1. monoclinic ordered MgS₀.₅Se₀.₅ in C2/m, no. 12, neutral V_Se, -2.4% biaxial strain in the (11-20) plane (cubic {110}), 72-atom supercell, referenced to the pure elements: GGA-PBE (remark: doubtful: it includes the strain energy of another functional's geometry) ΔEf 3.49 eV
2. alpha-quartz germanium dioxide: GGA-PBE crystallographic density Dx 4.023 g cm⁻³, average distance from each atom to its closest neighbor 1.767 angstrom, unit-cell edge length a 5.093 angstrom, unit-cell parameter c 5.768 angstrom, average distance from Ge to its 4 nearest neighbors 1.770 angstrom [experimental value: density = 4.2797 g/cm³ (quartz form, X-ray), a = 4.972, c = 5.684 Å (trigonal, C8 type)]
3. monoclinic CdZn₂O₃(100) slab in C2, no. 5, film thickness 5.1 Å: GGA-PBE VBM depth below vacuum 5.43 eV
4. rhombohedral BiSbSTe₂ in R3m, no. 160, nanosheet, 3-layer slab: MS2 (remark: doubtful) electron affinity χ 5.96 eV
5. rhombohedral TiHfCN in R-3m, no. 166, neutral V_C, 32-atom host supercell: GGA-PBEsol density of states within about 0.4 eV of the Fermi energy 0.316 states/eV per atom
6. rhombohedral tungsten ditelluride in R3m, no. 160, nanosheet, 4-layer slab: rVV10 average distance from each atom to its closest neighbor 2.768 angstrom, geometric thickness (center to center of the outermost atoms) 25.13 angstrom, average interlayer spacing 7.159 angstrom
7. orthorhombic titanium dioxide(001) slab in Pnma, no. 62, film thickness 13.5 Å: rSCAN VBM depth below vacuum 6.98 eV [experimental value: TiO2 (P42/mnm): ionisation energy = 7.57 eV (single crystal, (001) face, UPS work function plus XPS valence-band edge)]
8. monoclinic Sr₂LaTaAs₄(100) slab in C2/m, no. 12, film thickness 7.1 Å: revPBE density of states within about 0.2 eV of the Fermi energy 0.555 states/eV per atom
9. trigonal ordered MoS₀.₇₅Se₀.₅Te₀.₇₅ in P3m1, no. 156, Re_Mo (site 2 of 4), 1-in-12 replacement: PBE+D3(BJ) substitution energy E_sub 1.23 eV
10. triclinic AlIn₅P₂As₃Sb in P1, no. 1: HSE calculated energy band gap 0.83 eV
11. orthorhombic ordered Cd₀.₅Zn₀.₅S₀.₇₅Te₀.₂₅ in Pmm2, no. 25: Stillinger-Weber (force field) V/N 24.3 Å3/atom
12. ordered Al₀.₇₅Ga₀.₂₅Te, nanosheet: GGA-PBEsol E_form -0.24 eV/atom